Crystal; Space group; System; Method; Mean atomic volume [Å3/atom]; lab value
HZO (HfZrO4); I41/a; -; PET-OMat-S (machine-learned potential); 11; -
Si6Ge3CSn2; Cm; -; GFN1-xTB (tight binding); 22; -
ZnSiPAs; R3m; -; vdW-DF-cx; 21; -
SnSi4C5; R3m; (11-20) in-plane biaxial strain of +1.2%; GFN1-xTB (tight binding); 12; -
Sb4Se3Te3; P2/m; -; rev-vdW-DF2; 31; -
Cu2CdSnO4; P-3m1; (0001) in-plane biaxial strain of +1.5%; PBEsol; 15; -
SnGe3Si2N8; Imm2; (001) in-plane biaxial strain of +2%; PBEsol; 10; -
TaVN2; P-6; +1.5% [1-100] uniaxial strain; SevenNet-0 (machine-learned potential); 11; -
Sn5Se2Te3; R-3m; -1.2% [0001] uniaxial strain; r2SCAN; 30; -
Ga3InAlN5; Cm; -; PET-OMAD-S+D3(BJ) (machine-learned potential); 10; -
Na; C2/m; -; MACE-MPA-0 (machine-learned potential); 36; Na (Im-3m): volume = 39.49 Å³/atom (293 K, diffraction)
In2GaN2Sb; P3m1; -; PET-OMAD-S (machine-learned potential); 19; -
SnGe3O8; C2; -; SevenNet-0 (machine-learned potential); 17; -
w-boron arsenide; -; -; GFN1-xTB (tight binding); 13; BAs (F-43m): volume = 13.63 Å³/atom (diffraction)
MoTiCN; Pm; -; PBEsol; 10; -
AuTe2I; Pmma; -; PBE+D3(BJ); 31; volume = 30.24 Å³/atom (diffraction)